DFT results

| Compound | Space group | Case | Theory | Remark | Result | experimental value |
|---|---|---|---|---|---|---|
| InAl4P4Sb | R3m, No. 160 | - | r2SCAN meta-GGA | - | volume 23 Å³ per atom | - |
| MgFeNi2C | P4/mmm, No. 123 | uniaxial [100] strain of -0.5% | DFT (PBEsol) | - | density of states within about 0.2 eV of the Fermi level 0.501 states/eV per atom; spin polarisation near the Fermi level -14.66 %; largest spin moment on one atom 0.346 μB; energy relative to the unstrained cell 0.272 meV/atom; uniaxial stress, positive in tension -1.726 GPa | - |
| Ga5N2P2As | R3m | - | r²SCAN+SOC | - | density of states within about 0.2 eV of the Fermi level 0.050 states/eV per atom | - |
| CdZnIn4O8 | R3m, No. 160 | - | r²SCAN+rVV10 | - | volume 13 Å³ per atom | - |
| MgY2Ir2 | Immm, No. 71 | under 1.5 GPa | DFT-LDA | - | volume 20 Å³ per atom | - |
| Ba3SrO3 | R3m | - | r2SCAN meta-GGA | - | electron effective mass 0.36 electron masses | - |
| MgTiRhAl | F-43m, No. 216 | - | PET-OMat-S+D3(BJ) (machine-learned potential) | - | formation energy -0.6 eV per atom | - |
| In5N4P | R3m, No. 160 | -2.25% [0001] uniaxial strain, lateral dimensions fixed | HSE06 hybrid DFT | - | density of states within about 0.2 eV of the Fermi level 0.058 states/eV per atom; energy relative to the unstrained cell 6.257 meV/atom; uniaxial stress, positive in tension -5.228 GPa | - |
| Mg2InNbO6 | R3 | - | DFT-LDA | - | volume 11 Å³ per atom | - |
| BeAl2Te3Se | P1, No. 1 | uniaxial [100] strain of -3% | DFT-LDA | - | energy relative to the unstrained cell 3.101 meV/atom; uniaxial stress, positive in tension -1.202 GPa | - |
| HfTiSe2Te2 | Pm | - | optB88-vdW | - | density of states within about 0.2 eV of the Fermi level 0.305 states/eV per atom | - |
| rock-salt BaO | Fm-3m, No. 225 | uniaxial [001] strain of +2.4% | DFT (PBEsol) | without LO-TO splitting | highest zone-center phonon 104 cm⁻¹ | unstrained BaO (Fm-3m): highest zone-centre phonon = 146 cm⁻¹ (infrared TO mode) |
| ReNi8 | I4/mmm, No. 139 | - | MACE-MPA-0 (machine-learned potential) | - | bulk modulus 230 GPa | - |
| Fe6ZnGe | P4/mmm | +1.6% biaxial strain in the (001) plane, other dimensions held | AM05 | - | theoretical band gap 0.0 eV | - |
| TiRh4Zn2Ga | P4/mmm, No. 123 | - | DFT (PBEsol) | - | density of states within about 0.2 eV of the Fermi level 0.210 states/eV per atom; shear modulus (Hill average) 93.12 GPa; Young's modulus (Hill average) 244.0 GPa; elastic constant C11 346.6 GPa; elastic constant C12 124.1 GPa; elastic constant C13 171.3 GPa | - |
| Sc2Co3Ga | R-3m | at 2.5 GPa | r2SCAN meta-GGA | - | change in volume -1.564 % | - |